Computed values

Measurements on CrTaO4 (alloy, P42/mnm) find a band gap of 2.82 eV (UV-vis diffuse reflectance). When CrTaO4 (I41md, #109) is calculated with DFT-PBE, the calculated band gap Eg is 1.24 eV.
Experiment gives AlP (F-43m) a band gap of 2.4 eV (300 K). We ran HSE03 on zinc blende AlP (F-43m, #216) and found that its calculated band gap Eg is 2.16 eV.